Computed values

- AlBGa₂P₄ (R3m), -0.75% biaxial strain in the (11-20) plane: DFT-r2SCAN volume 18.0 Å³ per atom
- VNi2Ga3 (P4/mmm): DFT-PBEsol volume 12.4 Å³ per atom
- Al₄As₄BiIn (R3m): DFT-PBEsol volume 25.5 Å³ per atom
- LaAgSSe (R-3m): DFT-r2SCAN volume 25.6 Å³ per atom
- BiISe (C2/m): rev-vdW-DF2 volume 34.5 Å³ per atom [experiment: BiISe (Pnma): volume 32.34 Å³/atom (293 K, diffraction)]
- V7Rh (Im-3m): DFT-PBEsol volume 12.9 Å³ per atom
- HIOTh (R3̄m): DFT (LDA) volume 18.8 Å³ per atom
- FeTi₄ (I4/m), +1.6% biaxial strain in the (001) plane: MACE-MPA-0 (machine-learned potential) volume 15.6 Å³ per atom
- Cd₄SSeTe₂ (R3m): DFT-HSE06 volume 31.1 Å³ per atom
- Ge₃LaPt (I4mm), +1.5% uniaxial strain along [001]: r²SCAN+SOC volume 20.4 Å³ per atom
- Ga₃Si₂Sr₃Zn (P6̄2m): DFT-PBEsol volume 22.4 Å³ per atom
- PtRu₂ (Immm): MACE-MPA-0 (machine-learned potential) volume 14.5 Å³ per atom